DFT results

* SnSi3C4 [P-43m], +1% uniaxial strain along [111]: PBE0@PBE theoretical minimum direct band gap 3.109 eV
* TaSi2C3 [P3m1], -1.6% biaxial strain in the (0001) plane: r2SCAN a-axis length 3.121 Å, unit-cell edge length c 16.12 Å, mass per unit volume 6.671 g/cm³, average distance from each atom to its closest neighbor 1.928 Å, shortest Ta–X distance (X in the first shell) 2.026 Å, longest center-to-vertex distance in the Ta coordination polyhedron 2.157 Å
* BiScSeTe₂ [R3m]: PBE+D3(BJ) mass per unit volume 6.787 g/cm³, average distance from each atom to its closest neighbor 2.892 Å, a-axis length 4.108 Å, unit-cell edge length c 29.54 Å, average distance from the Sc site to its 6 nearest neighbors 2.840 Å
* Li₄Cl₃Br [C2/m]: MACE-MPA-0 (machine-learned potential) arithmetic mean of the Voigt and Reuss shear moduli 19.80 GPa, E_Hill 49.72 GPa
* β-tin selenide: GLLB-SC (remark: doubtful: the k-points may have missed a band edge, or a crossing of bands) theoretical minimum direct band gap 1.134 eV; vs measured: SnSe (orthorhombic layered Pmcn, Pnma): smallest direct gap 1.05 eV (300 K, polarised white-light reflection/transmission)
* Cd2HgS2Se [Imm2]: PBE arithmetic mean of the Voigt and Reuss shear moduli 15.84 GPa, E_Hill 42.96 GPa
* Zr₂SnSiO₈ [Pmmm]: HSE06 theoretical band gap Eg 3.34 eV
* Mo [Fm-3m]: PBE volume per atom 16.0 Å³/atom; vs measured: Mo (Im-3m): volume 15.59 Å³/atom (diffraction)
* Hf₂SSe₃, two-dimensional crystal: HSE06 theoretical minimum direct band gap 1.231 eV
* RbO₃Cl [P2₁/m]: PBEsol εs 4.8
* tetragonal molybdenum monoboride: PET-OMAD-S (machine-learned potential) volume per atom 10.2 Å³/atom; vs measured: volume 10.23 Å³/atom (diffraction)
* W₄MoN₅ [P6̄m2], +1% uniaxial strain along [0001]: revPBE theoretical band gap Eg 0.00 eV
* cubic spinel copper chromite: LDA (remark: doubtful) DOS within ~0.4 eV of EF 0.543 states/eV per atom, spin polarization near the Fermi level 93.32 %
* In₆AlSb₇ [I4̄m2]: PET-OMAD-S (machine-learned potential) E_form -0.08 eV per atom
* CSi₉ [Cm]: r2SCAN (remark: doubtful: the gap is so narrow that the bands may be crossed or inverted) theoretical band gap Eg 0.03 eV
* Ti6C5N [P-3m1]: PBEsol volume per atom 9.8 Å³/atom